{"formula": "RbI (rubidium iodide)", "case": "two-dimensional crystal", "xc": "MACE-MPA-0 (machine-learned potential)", "remark": "without LO-TO splitting", "top zone-centre optical mode [cm-1]": 80}
{"formula": "TiN (titanium mononitride)", "case": "+1.5% biaxial strain in the (110) plane", "experimental value": "unstrained TiN (Fm-3m): volume 9.49 Å³/atom (diffraction)", "xc": "DFT (LDA)", "V/N [Å3/atom]": 9.3}